First-principles data

r²SCAN predicts that SnMo3Nb3Ge (R3, #146) has a lattice parameter a of 7.228 Å and a unit-cell edge length c of 8.870 Å.
r²SCAN gives ZrV3C4 (R-3m) a lattice parameter a of 3.040 Å and a unit-cell edge length c of 29.61 Å.
r²SCAN gives Li2BaMg2Si2 (R-3m) a lattice parameter a of 4.568 Å and a unit-cell edge length c of 26.18 Å. Experimentally, it has a = 4.578, c = 26.052 Å (293 K, diffraction).
r²SCAN gives Ta substituting for Ti (14-fold site) in Ti3NbMn4 (Pmmm) (1 in 12) a lattice parameter a of 2.995 Å, a unit-cell parameter b of 4.232 Å, a unit-cell edge length c of 8.436 Å, a doped-site bond distance d_avg, averaged over the 14 nearest neighbours of 2.772 Å and a per-atom volume change ΔV/V_0 of 0.552 %.
PBEsol predicts that Tl3CO3F (P63/m) has a lattice parameter a of 7.469 Å and a unit-cell edge length c of 5.962 Å.
PBEsol predicts that Fe substituting for Pd (site 2 of 3) in RhPd3Te6 (R3) (1 in 12) has a lattice parameter a of 7.054 Å, a unit-cell edge length c of 16.05 Å, a doped-site bond distance d_avg, averaged over the 7 nearest neighbours of 2.653 Å and a per-atom volume change ΔV/V_0 of -0.874 %.
PBEsol predicts that Ga5Mg (R32, #155) has a lattice parameter a of 5.129 Å and a unit-cell edge length c of 14.24 Å.
r²SCAN predicts that Nb on the Zr site (Nb_Zr) (14-fold site) in CoZrSi2 (Immm, #71) (1 in 8) has a lattice parameter a of 3.855 Å, a unit-cell parameter b of 8.089 Å, a unit-cell edge length c of 14.84 Å, a doped-site bond distance d_avg, averaged over the 14 nearest neighbours of 3.016 Å and a per-atom volume change ΔV/V_0 of -0.608 %.
r2SCAN+D3(BJ) predicts that Zn on the Hg site (Zn_Hg) in HHgOF (P212121, #19) (1 in 8) has a lattice parameter a of 4.871 Å, a unit-cell parameter b of 5.818 Å, a unit-cell edge length c of 6.828 Å, a doped-site bond distance d_avg, averaged over the 2 nearest neighbours of 2.010 Å and a per-atom volume change ΔV/V_0 of -3.758 %.
r²SCAN predicts that Ag on the Rh site (Ag_Rh) (4-fold site) in Al4CuRh3La2 (P-4m2, #115) (1 in 12) has a lattice parameter a of 4.308 Å, a unit-cell edge length c of 10.26 Å, a doped-site bond distance d_avg, averaged over the 4 nearest neighbours of 2.569 Å and a per-atom volume change ΔV/V_0 of 0.927 %.
r²SCAN gives Cd substituting for Al (next to 2 As and 2 P) in Ga2Al2PAs3 (Amm2) (1 in 8) a lattice parameter a of 3.989 Å, a unit-cell parameter b of 7.982 Å, a unit-cell edge length c of 11.29 Å, a doped-site bond distance d_avg, averaged over the 4 nearest neighbours of 2.566 Å and a per-atom volume change ΔV/V_0 of 1.242 %.
r²SCAN predicts that ScNbRuRh (F-43m) has a lattice parameter a of 6.359 Å.
r²SCAN predicts that Sb on the Pd site (Sb_Pd) in InPd (Pm-3m, #221) (1 in 16) has a lattice parameter a of 3.301 Å, a doped-site bond distance d_avg, averaged over the 8 nearest neighbours of 3.012 Å and a per-atom volume change ΔV/V_0 of 3.151 %.
r²SCAN predicts that Sn3GeTe4 (P4/mmm, #123) has a lattice parameter a of 4.443 Å, a unit-cell edge length c of 12.51 Å, a calculated density of 6.313 g/cm³, a mean nearest-neighbour distance of 3.078 Å and a mean bond length at the Te site for 6-fold coordination of 3.138 Å.
r²SCAN predicts that V3Zr3HfN7 (R3m, #160) has a lattice parameter a of 3.145 Å and a unit-cell edge length c of 51.90 Å.
PBEsol gives GaInB2As4 (Cm, #8) a lattice parameter a of 12.31 Å, a unit-cell parameter b of 3.700 Å, a unit-cell edge length c of 6.674 Å, a calculated density of 5.594 g/cm³, a mean nearest-neighbour distance of 2.197 Å and an average As nearest-neighbor distance of 2.112 Å.